Computed values

compound & symmetry & case & method & remark & atomic volume [Å³/atom] & measured \\
\hline
In$_3$Cu$_2$Ag$_4$Au$_3$ & P3m1 & - & r2SCAN & - & 18 & - \\
ZnAg$_2$SiO$_4$ & Pc & +1.6% biaxial strain in the (001) plane & PBEsol & - & 13 & unstrained ZnAg2SiO4 (Pc): volume = 12.98 Å³/atom (diffraction) \\
Mg$_6$Ba$_5$ & P$\bar{6}$m2 & - & PET-OMat-S (machine-learned potential) & - & 40 & - \\
SnS$_3$ & P4/nmm & - & HSE06 & - & 22 & - \\
ordered NbRuGe$_{0.5}$Si$_{0.5}$ & Pmc2$_1$ & - & PBEsol & - & 15 & - \\
In$_3$HfTi$_{12}$ & Imm2 & at 3 GPa & PET-MAD-S 1.6 (machine-learned potential) & - & 18 & - \\
Sc4SSe5 & C2/m & +2.4% uniaxial strain along [100] & PBEsol & - & 23 & - \\
HfSe$_3$ (hafnium triselenide) & P2$_1$/m & - & r2SCAN+D3(BJ) & - & 23 & - \\
LiCs$_2$NF$_6$ & Fm$\bar{3}$m & at 6 GPa & HSE06 & - & 14 & - \\
Ni$_3$Fe$_3$V$_2$ & Pmmm & - & PBEsol & doubtful & 11 & - \\
Li2CdSTe & P3m1 & +4.5% biaxial strain in the (0001) plane & WC & - & 23 & - \\
Pd$_2$Te & P6$_3$/mmc & - & PBEsol & - & 19 & - \\